Crystal & Space group & Case & Functional & Calculated band gap [eV] & experiment \\
\hline
indium sulfide InS & Pnnm & -0.5% isotropic strain within the (100) plane & DFT (PBEsol) & 0.87 & unstrained InS (Pnnm): band gap = 1.9 eV (single crystal, 300 K, optical measurements) \\
InGa7Se6S2 & P3m1 & uniaxial [11-20] strain of +1% & HSE06+D3(BJ) & 1.67 & - \\
Ga4Sn3GeSe4 & Cm & - & HISS & 0.00 & - \\
copper hafnium arsenide Cu2HfAs2 & P-3m1 & - & HSE12s & 0.00 & - \\